First-principles data

FePdPtTa in No. 119, +2% equibiaxial strain in (001)
functional: r2SCAN
lowest optical phonon at the zone centre (negative if imaginary): 109.6 cm⁻¹

CaInO2Cl in C2/m
functional: r²SCAN+D3(BJ)-ATM
volume: 17.9 Å³/atom

Cd$_{3}$MgSSe$_{3}$ in No. 160
functional: LDA
energy of formation: -0.76 eV/atom

CsCl-type ruthenium aluminide, +1% equibiaxial strain in (110)
functional: LDA
volume: 13.1 Å³/atom
experimental value: unstrained RuAl (Pm-3m): volume = 13.39 Å³/atom (diffraction)

AlSe in Fm-3m
functional: SOGGA
volume: 19.4 Å³/atom

VNO in I41md
functional: rev-vdW-DF2
volume: 11.0 Å³/atom

Al$_{2}$As$_{4}$SnZn in No. 121
functional: PET-OMat-S (machine-learned potential)
remark: without LO-TO splitting
top optical phonon: 348 cm-1

Au$_{2}$BrCs$_{3}$ in No. 71, at a pressure of 2 GPa
functional: HSE06
volume: 43.5 Å³/atom

Na$_{3}$S$_{2}$Se$_{2}$V in No. 35
functional: PBEsol
energy of formation: -0.90 eV/atom

NiSn$_{4}$ in No. 69
functional: r2SCAN
density of states within about 0.4 eV of the Fermi level: 0.438 states/eV per atom
highest zone-centre vibration of the computed cell: 182.9 cm⁻¹

Mo$_{2}$P$_{4}$TaW in No. 38
functional: r2SCAN
electron-phonon coupling constant λ: 0.255
electrons' mean free path at 300 K: 8.956 nm

F$_{6}$GaLiSn in No. 149
functional: PBEsol
hole mass (harmonic mean over directions): 1.024 m_e
shear modulus (Hill average): 23.03 GPa
Young's modulus (Hill average): 61.55 GPa
elastic constant C11: 93.03 GPa
elastic constant C12: 46.37 GPa

Cd$_{5}$HgS$_{4}$Se$_{2}$ in No. 156
functional: Stillinger-Weber (force field)
shear modulus (Hill average): 34.71 GPa
Young's modulus (Hill average): 87.19 GPa
elastic constant C11: 108.1 GPa
elastic constant C12: 37.27 GPa
elastic constant C13: 33.19 GPa
elastic constant C33: 112.5 GPa

Ni$_{5}$Sc in No. 216, +0.8% equibiaxial strain in (111)
functional: PBEsol
density of states within about 0.2 eV of the Fermi level: 1.453 states/eV per atom
energy relative to the unstrained cell: 1.656 meV/atom
mean in-plane stress, positive in tension: 2.640 GPa

TiPt2S3Se3 in P3m1, -4.5% biaxial strain in the (0001) plane, other dimensions held
functional: r²SCAN+D3(BJ)
remark: without LO-TO splitting
top optical phonon: 382 cm-1

GaMg$_{3}$N in No. 221
functional: r²SCAN+rVV10
density of states within about 0.2 eV of the Fermi level: 0.283 states/eV per atom
Drude plasma energy (mean over directions): 5.029 eV
resistivity times mean free path, ρλ (mean over directions): 15.03 10⁻¹⁶ Ω m²

CdI$_{6}$Sr$_{2}$ in No. 162
functional: r²SCAN+D3(BJ)
energy of formation: -1.77 eV/atom

MnFe2Si in Fm-3m
functional: LDA
energy of formation: -0.36 eV/atom

ordered Ge$_{0.125}$Si$_{0.875}$ in No. 8
functional: HSE06
calculated band gap: 1.09 eV

InMg$_{3}$Ni$_{2}$Rh$_{2}$ in No. 69, +3% biaxial strain parallel to (100), zero out-of-plane strain
functional: PET-MAD-S 1.6 (machine-learned potential)
remark: without LO-TO splitting
top optical phonon: 292 cm-1

Ag$_{3}$Ca$_{2}$Sc in No. 123
functional: mBEEF
volume: 23.8 Å³/atom

B7As2Sb5 in R3m
functional: r2SCAN
calculated smallest direct gap: 1.082 eV

CsPbRbS$_{4}$Th in No. 10
functional: HSE06
lattice constant a: 7.492 Å
lattice constant b: 4.272 Å
lattice constant c: 8.153 Å
density: 5.226 g/cm³
mean distance to the nearest neighbour: 2.977 Å
β of the conventional cell: 106.9 °

Ni8AgAu in P2/m
functional: r²SCAN+rVV10
volume: 12.0 Å³/atom